Computed values

| Compound | Space group | Case | Functional | Remark | Result | experiment |
|---|---|---|---|---|---|---|
| Ga2AlN3 | Cm, No. 8 | +1.5% biaxial strain parallel to (001), zero out-of-plane strain | MACE-MPA-0 (machine-learned potential) | - | strain-induced change in total energy 6.075 meV atom⁻¹; mean biaxial stress (tension positive) 5.580 GPa | - |
| chalcopyrite ZnGeAs2 | I-42d | -1% uniaxial strain along [001] | PBE | without LO-TO splitting | ω_max(Γ) 258 cm⁻¹ | unstrained ZnGeAs2 (I-42d): highest zone-centre phonon 276 cm⁻¹ (room-temperature micro-Raman) |
| C3Si5 | P3m1, No. 156 | - | PBE0 | - | calculated energy band gap 0.00 eV | - |
| Ru3CoAl6 | P3m1 | - | PBEsol | - | unit-cell parameter a 4.128 Å; unit cell dimension c 10.03 Å; density 5.879 g/cm³; average nearest-neighbor distance 2.471 Å; shortest Ru nearest-neighbour distance 2.462 Å; distance from Ru to its farthest first-shell neighbor 2.841 Å | - |